Computed values

CoNi2Al8 (space group P-1)
functional: BEEF-vdW
calculated band gap E_g: 0.00 eV

C20H16Br2 (space group P-1)
functional: r²SCAN+D3(BJ)
calculated band gap E_g: 3.25 eV

InHg2AgSe2S2 (space group P1)
functional: HSE06 hybrid DFT
calculated band gap E_g: 0.67 eV

RhBa3C3N3 (space group P63/m), +0.8% [11-20] uniaxial strain
functional: HSE06 hybrid DFT
calculated band gap E_g: 0.98 eV

ordered PbS0.25Se0.5Te0.25 (space group R3m)
functional: HSE06 hybrid DFT
calculated band gap E_g: 0.87 eV

NiCo2HfO6 (space group R3), +1.6% biaxial strain in the (0001) plane
functional: HSE06 hybrid DFT
calculated band gap E_g: 2.80 eV

Ag2TeCl6 (space group R3), R3 configuration, 33% heteroatomic pairs
functional: r²SCAN+D3(BJ)
remark: doubtful: a label or description may not fit the structure that was computed
calculated band gap E_g: 1.24 eV

Yb3InC (space group Pm-3m), -1.5% uniaxial strain along [111], other dimensions held
functional: SCAN
remark: 4f levels left out
calculated band gap E_g: 0.00 eV

RhRb3O4 (space group I4/mmm)
functional: vdW-DF2
calculated band gap E_g: 0.00 eV

AuKS2O8 (space group P-1)
functional: r2SCAN meta-GGA
calculated band gap E_g: 2.11 eV

ZrTeSe4 (space group C2/m), +1.5% biaxial strain in the (100) plane
functional: HSE06+D3
calculated band gap E_g: 1.00 eV

C9H6FeO8 (space group P-1)
functional: r²SCAN+rVV10
calculated band gap E_g: 2.52 eV

AuCrZr2 (space group P4/mmm)
functional: PBEsol+DMFT
calculated band gap E_g: 0.00 eV

AlIn6P5Sb2 (space group R3m), under biaxial strain of +2.4% in the (0001) plane, other dimensions fixed
functional: GGA-PBEsol
calculated band gap E_g: 0.00 eV

scheelite-type VYO4 (space group I41/a), under biaxial strain of +2.4% in the (100) plane, other dimensions fixed
functional: RS-DDH
calculated band gap E_g: 4.82 eV
observed: unstrained VYO4 (I41/amd): optical gap 3.7 eV (powder, 295 K, inflection point of the photoluminescence excitation edge)

YScZr6Cu4 (space group Pmm2)
functional: HSE06 hybrid DFT
calculated band gap E_g: 0.00 eV

C18H14O2Se2 (space group P-1), at 2 GPa
functional: PBEsol+D3
calculated band gap E_g: 0.48 eV

Ca3Sr2BaO6 (space group C2)
functional: HSE06 hybrid DFT
calculated band gap E_g: 4.06 eV

WCu8 (space group I4/mmm), on the lattice of WIr8
functional: HSE06 hybrid DFT
calculated band gap E_g: 0.00 eV

C7H6FN3O4S2 (space group P1), +2.4% biaxial strain in the (001) plane
functional: optB88-vdW
calculated band gap E_g: 3.56 eV

fcc Ir (space group Fm-3m), +1.5% biaxial strain in the (110) plane
functional: MN12-SX
calculated band gap E_g: 0.00 eV
observed: unstrained Ir (Fm-3m): band gap 0 eV (a metal, no gap)

FeSi-type AlPt, +0.5% [110] uniaxial strain
functional: DFT-LDA
calculated band gap E_g: 0.00 eV
observed: unstrained AlPt (cubic chiral B20 (FeSi type), P213): band gap 0 eV (metallic, no gap)

Cd3HgSe4 (space group R3m)
functional: GW (G0W0 from r²SCAN)
calculated band gap E_g: 0.80 eV

ordered Tl2Cd0.5Hg0.5Se2 (space group P2/m)
functional: GGA-PBEsol
calculated band gap E_g: 0.16 eV

BiSr2SbO6 (space group R-3), 12 GPa
functional: r2SCAN meta-GGA
calculated band gap E_g: 2.88 eV

ordered Mg0.4Zn0.6Se0.8Te0.2 (space group Imm2)
functional: DFT-LDA
calculated band gap E_g: 1.14 eV

CuLaF6 (space group R-3m)
functional: r²SCAN0
calculated band gap E_g: 4.51 eV

Al3Nb4 (space group I4/mmm), (001) biaxial strain, ε = -1.5%
functional: r2SCAN meta-GGA
calculated band gap E_g: 0.00 eV

ordered HfS0.5Se1.5 (space group Pm)
functional: rev-vdW-DF2
calculated band gap E_g: 0.37 eV
observed: HfS0.5Se1.5 (alloy, P-3m1): band gap 1.35 eV (300 K, optical absorption edge)

MoAl (space group C2/m)
functional: HSE06 hybrid DFT
calculated band gap E_g: 0.00 eV

Al8C2S7O (space group Cm), (010) biaxial strain, ε = +0.75%
functional: DD-RSH-CAM
calculated band gap E_g: 3.53 eV

GeSe (space group P63/mmc), 2 GPa
functional: GGA-PBEsol
calculated band gap E_g: 0.00 eV
observed: GeSe (Pnma) at ambient pressure: band gap 1.0 eV (single crystal, optical absorption)